Re2GeSi2 in I4/mmm, spin-restricted by DFT-r2SCAN → E_form -0.16 eV atom⁻¹
AlMn8Si7N16 in P-4 by DFT-r2SCAN → E_form -1.03 eV atom⁻¹
SmNdO2Br2 in Pmma by r2SCANh → E_form -3.24 eV atom⁻¹
LiUO3F in Pnma by r2SCAN+D4 → E_form -3.12 eV atom⁻¹
V4Li2O11 in P-1 by r2SCAN+U+rVV10 → E_form -2.30 eV atom⁻¹
BaY2Hf4S12 in C2/m by r2SCAN+rVV10 → E_form -2.04 eV atom⁻¹
In2CdO2Br4 in P2_1/c by r2SCAN+rVV10 → E_form -1.35 eV atom⁻¹
Sc4CoNi4Si in P4/m by DFT-r2SCAN → E_form -0.45 eV atom⁻¹
ReV2 in P4_2/mnm by DFT-r2SCAN → E_form -0.16 eV atom⁻¹
B1 rubidium iodide by DFT-HSE06 → E_form -1.65 eV atom⁻¹ [experimental value: formation enthalpy -330 kJ/mol, or -1.7 eV/atom (298 K, thermochemical table)]
Pt5La2B2 in P4/mmm by DFT-r2SCAN → E_form -0.79 eV atom⁻¹
ScAl3N4 in P3m1 by DFT-HSE06 → E_form -1.52 eV atom⁻¹
MnO2 in Pnma by r2SCAN+U → E_form -1.80 eV atom⁻¹ [experimental value: MnO2 (P42/mnm): formation enthalpy -520 kJ/mol (298 K, Kubaschewski thermochemical tables)]
Gd2Mo3O12 in C2/c by DFT-HSE06 → E_form -2.51 eV atom⁻¹
Ga2Mg3P4 in P-42m by DFT-r2SCAN → E_form -0.47 eV atom⁻¹
Ga2Fe3Ag3Se8 in P-4 by DFT-r2SCAN → E_form -0.41 eV atom⁻¹
Cu5FeS4 in R3m by DFT-r2SCAN → E_form -0.30 eV atom⁻¹ [experimental value: Cu5FeS4 (Pbca): formation enthalpy -90.9 kcal/mol, or -0.394 eV/atom (298 K)]
bismuth niobate in P2/c by DFT-r2SCAN → E_form -2.29 eV atom⁻¹
hcp cadmium metal, spin-restricted by DFT-r2SCAN → E_form 0.00 eV atom⁻¹ [experimental value: Cd (α): formation enthalpy -0.14 kcal/mol (298 K, relative to gamma Cd)]
Ce2Sr6O9 in C2/m by DFT-r2SCAN → E_form -3.15 eV atom⁻¹
GaNa3SiO5 in Pna2_1 by DFT-r2SCAN → E_form -2.35 eV atom⁻¹
CdInAsTe in R3m by r2SCAN+rVV10 → E_form -0.40 eV atom⁻¹
HgCd(OH)2F2 in P21 by HSE06+D3 → E_form -1.34 eV atom⁻¹
Sc15AuGe8Se32 in C2/m by r2SCANh → E_form -1.33 eV atom⁻¹
(NO2)7Pd(NO)(PF6)8 in Pm by HSE06+D3 → E_form -1.88 eV atom⁻¹
NbAlBaRaO6 in F-43m by DFT-r2SCAN → E_form -3.15 eV atom⁻¹
V3Zr2ScN3 in P4/nmm by DFT-r2SCAN → E_form -1.39 eV atom⁻¹
PtSi2 in Pnnm by DFT-r2SCAN → E_form -0.42 eV atom⁻¹
ZnMo6P in Pm-3 by DFT-r2SCAN → E_form -0.14 eV atom⁻¹
Sn5BiSe6 in P2_1/m by rev-vdW-DF2 → E_form -0.41 eV atom⁻¹
CoNiLi2O4 in P2/m by r2SCAN+U → E_form -1.59 eV atom⁻¹
ScIn(PO4)2 in I-4m2 by DFT-r2SCAN → E_form -2.69 eV atom⁻¹